DFT results

NaClF$_2$ in P6$_3$/mmc, no. 194 / LDA / energy of formation: -2.08 eV/atom
HfSeTe in F-43m / PET-OMAD-S (machine-learned potential) / volume: 27.4 Å³/atom
BaCaSn$_2$O$_6$ in Imm2, no. 44 / r2SCAN+D3(BJ) / energy of formation: -2.50 eV/atom
Zr2S3Te in P3m1 / rVV10 / density of states within about 0.2 eV of the Fermi level: 0.268 states/eV per atom / shear modulus (Hill average): 20.72 GPa / Young's modulus (Hill average): 51.97 GPa / elastic constant C11: 104.5 GPa / elastic constant C12: 24.22 GPa / elastic constant C13: 12.49 GPa
cubic Ca$_3$PCl$_3$ / PET-OMAD-S (machine-learned potential) / volume: 25.4 Å³/atom; vs measured: volume 26.22 Å³/atom (diffraction)
Au3AsTe4 in I-42m / HSE06 / computed band gap: 0.00 eV
MgGeP$_2$O$_8$ in C2/m, no. 12, +1% axial strain in the [001] direction / r2SCAN / longest distance from Mg to its first shell of neighbours: 2.238 Å / mean transverse strain: -0.095 %
Nb$_5$Pd in Cmmm, no. 65, -1% equibiaxial strain in (010) / PET-OMat-S (machine-learned potential) / energy relative to the unstrained cell: 2.359 meV/atom / mean in-plane stress, positive in tension: -2.154 GPa
Zr$_2$CrFe$_3$ in R$\bar{3}$m, no. 166 / r2SCAN (remark: not the ground state; doubtful) / lowest optical phonon at the zone centre (negative if imaginary): 148.9 cm⁻¹
ScCd$_2$BiO$_6$ in R3, no. 146, in the ScZn$_2$BiO$_6$ lattice / r2SCAN / static permittivity: 14.6
ScGa$_4$N$_5$ in I4/m, no. 87 / r2SCAN+D3(BJ)-ATM (remark: without LO-TO splitting) / top optical phonon: 664 cm-1
delafossite ScCuO$_2$ in R$\bar{3}$m, no. 166, +1.5% equibiaxial strain in (11$\bar{2}$0) / r2SCAN (remark: without LO-TO splitting) / top optical phonon: 673 cm-1
WTiC$_2$ in Amm2, no. 38 / AM05 / density of states within about 0.2 eV of the Fermi level: 0.509 states/eV per atom
PdCuGa$_2$ in Fm$\bar{3}$m, no. 225 / r2SCAN / density of states within about 0.2 eV of the Fermi level: 0.201 states/eV per atom / mean Fermi velocity: 12.39 10⁵ m/s / Drude plasma energy (mean over directions): 7.656 eV / resistivity times mean free path, ρλ (mean over directions): 10.64 10⁻¹⁶ Ω m²
La$_2$PdCu in Amm2, no. 38 / MACE-MPA-0 (machine-learned potential) / bulk modulus: 45 GPa
TiNb$_2$Ga in P4$_2$/mmc, no. 131, in the TiNb$_2$Sn lattice / PBEsol / density of states within about 0.2 eV of the Fermi level: 1.485 states/eV per atom